Simulation summary

- B4Fe2MnNi (space group #6), superlattice with 1/1 periodicity: SevenNet-0 (machine-learned potential) volume 8.1 Å^3/atom
- cubic BaCl2 (space group #225): PET-MAD-S 1.6 (machine-learned potential) volume 32.9 Å^3/atom [experiment: volume = 32.95 Å³/atom (diffraction)]
- Ti (space group #225): PET-OMAD-S (machine-learned potential) volume 16.7 Å^3/atom [experiment: Ti (P63/mmc): volume = 17.64 Å³/atom (diffraction)]
- Al3As4Ga3Sb2 (space group #6), superlattice with 1/1 periodicity: DFT (PBE) volume 25.8 Å^3/atom
- SbSn (space group #191), superlattice with 1/1 periodicity: DFT (PBEsol) volume 27.4 Å^3/atom [experiment: SbSn (Fm-3m): volume = 28.79 Å³/atom (diffraction)]
- CuInMnNi (space group #129), superlattice with 1/1 periodicity: PET-OMat-S (machine-learned potential) volume 14.3 Å^3/atom
- Be2CoFe2NiSi2 (space group #115), superlattice with 2/2 periodicity: SevenNet-0 (machine-learned potential) volume 9.7 Å^3/atom
- Cd2HgSe2Te2Zn (space group #7), superlattice with 2/2 periodicity: DFT (PBE) volume 31.4 Å^3/atom
- ordered Hf0.5Ti0.5Si (space group #26), superlattice with 1/1 periodicity: DFT (PBEsol) volume 15.8 Å^3/atom
- CdNPSn (space group #156): PET-OMat-S (machine-learned potential) volume 20.8 Å^3/atom
- Ni4SbPAs2 (space group Pmm2), 2 + 2 superlattice: DFT (PBEsol) volume 14.2 Å^3/atom
- TaV (space group #65), superlattice with 3/3 periodicity: DFT (PBE) volume 16.0 Å^3/atom
- IrPd (space group #164), superlattice with 4/4 periodicity: DFT (PBE) volume 14.9 Å^3/atom
- ordered Rb0.5K0.5Cl (space group #123), superlattice with 2/2 periodicity: DFT (PBE) volume 29.8 Å^3/atom
- ordered SnS0.25Se0.75 (space group #6): rev-vdW-DF2 volume 26.6 Å^3/atom
- ordered Ga0.75Al0.25As (space group #38): PET-MAD-S 1.6 (machine-learned potential) volume 22.8 Å^3/atom
- Cd2ZnSeSTe (space group Pmn21), 2 + 2 superlattice: Stillinger-Weber (force field) volume 26.9 Å^3/atom
- Co3Mo2Pt3 (space group #115): EAM (force field) volume 13.7 Å^3/atom
- Si4Ti2VZr (space group #47): DFT (PBE) volume 15.1 Å^3/atom
- Mn2Pt3Ni3 (space group Pmmm): DFT (PBEsol) volume 12.7 Å^3/atom
- Pb3CdSe4 (space group R-3m): PET-OMat-S (machine-learned potential) volume 28.3 Å^3/atom
- Pb2SSe3Sn2 (space group #6), superlattice with 4/4 periodicity: rev-vdW-DF2 volume 27.9 Å^3/atom
- hydrophilite (CaCl2): DFT (PBEsol) volume 27.3 Å^3/atom [experiment: volume = 28.09 Å³/atom (diffraction)]
- AlCu2InO4 (space group #156), superlattice with 2/2 periodicity: MACE-MPA-0 (machine-learned potential) volume 12.6 Å^3/atom
- ordered AlAs0.5P0.5 (space group #115), superlattice with 2/2 periodicity: DFT (PBE) volume 22.2 Å^3/atom
- S2SeTeZn4 (space group #115), superlattice with 1/1 periodicity: DFT (PBE) volume 23.2 Å^3/atom
- Cd3SSe2TeZn (space group #6), superlattice with 3/3 periodicity: Stillinger-Weber (force field) volume 27.0 Å^3/atom
- GaLiS2 (space group #164): DFT (PBEsol) volume 16.3 Å^3/atom [experiment: GaLiS2 (Pna21): volume = 19.90 Å³/atom (diffraction)]
- Zn2SeS (space group Cm): DFT-LDA volume 20.2 Å^3/atom
- AlAs3Ga2InSb (space group #160), superlattice with 1/1 periodicity: SevenNet-0+D3(BJ) (machine-learned potential) volume 25.4 Å^3/atom
- AsIn3PSb (space group #44): DFT (PBEsol) volume 29.2 Å^3/atom
- NbRu4TaTi2 (space group #123), superlattice with 1/1 periodicity: DFT (PBEsol) volume 14.8 Å^3/atom